Simulation summary

Q: What does GGA-PBEsol give for Y4As2Se3 [P-6m2]?
A: The atomic volume is 26.7 Å^3/atom.

Q: What does PET-MAD-S 1.6+D3(BJ) (machine-learned potential) give for CdZnF4 [Cmmm] (external pressure of 12 GPa)?
A: The atomic volume is 12.0 Å^3/atom.

Q: What does rev-vdW-DF2 give for H3TeCCl3 [P2_1/c] (+2% strain applied along the [010] axis)?
A: The atomic volume is 18.7 Å^3/atom.
As measured, unstrained H3TeCCl3 (P21/c) has a volume of 18.84 Å³/atom (diffraction).

Q: What does PBE+U give for Sr2MnNbO6 [I4/mmm]?
A: The atomic volume is 13.0 Å^3/atom.

Task: estimate the EAM (force field) result for Fe3Co10Pt [P3m1].
Answer: atomic volume 11.4 Å^3/atom

Q: What does GGA-PBEsol give for SnPbSi3Ge5 [P1]?
A: The atomic volume is 24.3 Å^3/atom.

Task: estimate the GGA-PBE result for Sc5Al3N8 [P2/m].
Answer: atomic volume 10.4 Å^3/atom

Q: What does PBE+D3(BJ) give for WVS4 [P-6m2]?
A: The atomic volume is 17.0 Å^3/atom.

Q: What does GGA-PBEsol give for rock-salt tin monotelluride?
A: The atomic volume is 30.9 Å^3/atom.
When it is measured, the volume is 31.45 Å³/atom (diffraction).

Q: What does MACE-MPA-0 (machine-learned potential) give for Sn2Ge2SeS2Te [Pm] (Pm order with 22% unlike pairs)?
A: The atomic volume is 26.7 Å^3/atom.

Task: estimate the MACE-MPA-0 (machine-learned potential) result for Ti5Al2C3 [R-3m] (-2% isotropic strain within the (0001) plane).
Answer: atomic volume 12.8 Å^3/atom

Task: estimate the GGA-PBE result for Ca2CdZnO4 [P4/mmm].
Answer: atomic volume 13.1 Å^3/atom

Q: What does MACE-MPA-0 (machine-learned potential) give for zinc-blende gallium(III) phosphide [F-43m]?
A: The atomic volume is 20.9 Å^3/atom.
When GaP (F-43m) is measured, the volume is 20.24 Å³/atom (diffraction).

Q: What does SevenNet-l3i5 (machine-learned potential) give for MgCdZn2O4 [Pm]?
A: The atomic volume is 13.4 Å^3/atom.

Q: What does MACE-MPA-0 (machine-learned potential) give for Ti4GeC3 [P-43m]?
A: The atomic volume is 15.2 Å^3/atom.

Task: estimate the r²SCAN+D3(BJ) result for YPaO4 [I4_1/amd] (+4.5% isotropic strain within the (001) plane).
Answer: atomic volume 13.7 Å^3/atom